DFT results

| formula | space group | case | theory | remark | total (electronic + ionic) dielectric constant | experimental value |
|---|---|---|---|---|---|---|
| LaGeNO₂ | Imma | - | GGA-PBEsol | doubtful | 41.5 | - |
| B₂PAs | P-4m2 | external pressure of 12 GPa | GGA-PBEsol | doubtful | 9.8 | - |
| CaFe2O4-type SrIn₂O₄ | - | -1.6% isotropic strain within the (001) plane | GGA-PBEsol | - | 13.6 | unstrained SrIn2O4 (Pnma): static permittivity 11.2 (polycrystal, infrared reflectivity) |
| Ba₄N₂HCl | R-3m | in the unit cell of Sr₄N₂HCl | r2SCAN meta-GGA | doubtful | 42.4 | - |
| Cs₂AgIrCl₆ | P-3m1 | - | GGA-PBEsol | - | 6.7 | - |
| RbKPtC₂ | P3m1 | - | r2SCAN meta-GGA | doubtful | 11.5 | - |
| InGa₂P₃ | Cc | - | GGA-PBEsol | doubtful | 13.3 | - |
| Na₄H₄TeS₃ | P1 | - | r2SCAN meta-GGA | - | 11.4 | - |
| InSeS | P2₁/c | - | GGA-PBEsol | - | 14.0 | - |
| Cu₂ZnZrSe₄ | I-42m | +3% [001]/[100] shear strain | GGA-PBEsol | doubtful | 13.5 | - |
| Mg2CdTe3 | Cmc21 | - | GGA-PBEsol | - | 8.9 | - |
| Ga₂SeTeS | Cc | - | GGA-PBEsol | doubtful | 12.5 | - |